compound & symmetry & system & theory & remark & result & measured \\
\hline
Ga2AlN3 & P3m1 & P3m1 order with 33% unlike pairs & PBE0@PBE & - & computed direct band gap 4.422 eV & Ga2AlN3 (alloy, P63mc): band gap 4.09 eV (film, photoluminescence peak) \\
AuAg & R-3m & - & PBE+SOC & doubtful: it includes the strain energy of another functional's geometry & E_form 0.0 eV/atom & Ag0.5Au0.5 (alloy, Fm-3m): formation enthalpy -0.95 kcal/mol (solid solution) \\
MgCu2TiO4 & P-6m2 & - & PET-OMat-S (machine-learned potential) & - & bulk modulus 135 GPa & - \\
MnFePd6 & P4/mmm & - & WC & - & computed electronic band gap 0.0 eV & - \\
LiMg6MnO8 & P4/mmm & - & r2SCAN & - & magnetic moment per atom 0.2 Bohr magnetons per atom & - \\
WS2 & P63/mmc & +1.5% uniaxial strain along [1-100] & GFN1-xTB (tight binding) & - & computed direct band gap 2.044 eV & unstrained WS2 (P63/mmc): smallest direct gap 1.97 eV (spectroscopic ellipsometry) \\
Sn2Si3CGe4 & Imm2 & +2% biaxial strain in the (001) plane & r2SCAN & - & cell length a 3.957 angstrom; unit cell dimension b 4.017 angstrom; cell parameter along the c axis 27.54 angstrom; density 4.736 g cm⁻³; nearest-neighbor distance averaged over all atoms 2.382 angstrom; minimum first-shell coordination distance d_min of C 2.155 angstrom & - \\
SmV6Si6 & Cmcm & - & PBE & - & E_form -0.5 eV/atom & - \\
ZrCrN2 & P-6m2 & - & MS2 & not the ground state; doubtful: it includes the strain energy of another functional's geometry & E_form -1.0 eV/atom & - \\
alpha-cristobalite silica & P43212 & uniaxial [110] strain of -1% & Vashishta (force field) & - & volume per atom 13 A^3/atom & unstrained SiO2 (P41212): volume 14.27 Å³/atom (296 K, diffraction) \\
SrAlSn & P63/mmc & at the lattice parameters of SrGaSn & PBEsol & - & electronic density of states near the Fermi level (within about 0.4 eV) 0.222 states/eV per atom & - \\
Ga3ScO6 & R3 & - & MACE-MPA-0 (machine-learned potential) & without LO-TO splitting & highest-frequency Γ mode without LO–TO splitting 637 1/cm & - \\
Mn2TlIn3O8 & R3m & - & PBE+U & - & magnetic moment per atom 0.0 Bohr magnetons per atom & - \\
SnMgO2 & P4mm & - & vdW-DF & - & E_form -2.0 eV/atom & - \\
InGa6Sb7 & R3m & - & PET-OMat-S (machine-learned potential) & - & volume per atom 31 A^3/atom & - \\
ordered AlTe0.25Se0.375S0.375 & Cm & - & r2SCAN+D3(BJ) & - & volume per atom 25 A^3/atom & - \\
Si2GeP4 & P21/m & +4.5% uniaxial strain along [001] & r2SCAN & - & volume per atom 22 A^3/atom & - \\
CoNiTi2O6 & R3 & [0001] axis strained by +3.6%, remaining dimensions unchanged & rigid-ion Morse (force field) & not the ground state & E_strained − E_unstrained 10.70 meV per atom; σ (uniaxial, tension positive) 8.729 GPa & - \\
WTi & P21/m & - & PBEsol & - & average distance from the Ti site to its 8 nearest neighbors 2.746 angstrom & - \\
SnSi3O8 & C2 & on the lattice of GeSi3O8 & PBEsol & - & computed electronic band gap 3.5 eV & - \\
GaB5N4P2 & Amm2 & - & MACE-MPA-0+D3(BJ) (machine-learned potential) & doubtful: it relaxed to a cell whose proportions differ from the given one's by over 8% & volume per atom 12 A^3/atom & - \\
ordered HgS0.5Se0.5 & Cm & - & r2SCAN & - & computed electronic band gap 0.0 eV & - \\
Ba3SrCo4O12 & Pm & spins ferromagnetic & PBE & - & magnetic moment per atom 0.2 Bohr magnetons per atom & - \\
zinc-blende GaP & F-43m & - & PBEsol & - & one-third of the trace of the high-frequency dielectric tensor 10.64; long-wavelength refractive index n_∞ averaged over polarisation directions 3.262; birefringence (n_e − n_o) 0.000 & electronic permittivity 9.1 (optical dielectric constant), refractive index 3.3 (at 650 nm) \\
WC-type zirconium monosulfide & - & - & r2SCAN & - & lowest ω_opt(Γ) (< 0 if imaginary) 305.1 1/cm & - \\
α-NaAlO2 & R-3m & +1% uniaxial strain along [1-100], other dimensions held & revPBE & - & m_e* 0.39 mₑ & - \\
TlCoAsO4 & C2/c & - & PBE+U & - & cell length a 7.298 angstrom; unit cell dimension b 7.292 angstrom; cell parameter along the c axis 19.23 angstrom; β (conventional cell) 92.90 degrees & - \\
beta-cobalt aluminide & - & at the lattice parameters of CoFe & PW91 & - & magnetic moment per atom 0.0 Bohr magnetons per atom & - \\
selenium disulfide (SeS2) & C2 & ordered P1 structure with 67% unlike-atom pairs & PBE+D3(BJ) & - & volume per atom 24 A^3/atom & - \\
ordered GeS0.25Se0.625Te0.125 & Pm & - & r2SCAN & doubtful: it includes the strain energy of another functional's geometry & E_form -0.2 eV/atom & - \\
GaInAsSb & R3m & +3% uniaxial strain along [0001] & LDA & - & average lateral strain -0.594 % & - \\
ordered In0.75Ga0.25P & P-43m & - & PBE+D3(BJ)+SOC & - & reciprocal of the direction-averaged inverse hole effective mass 0.125 mₑ & - \\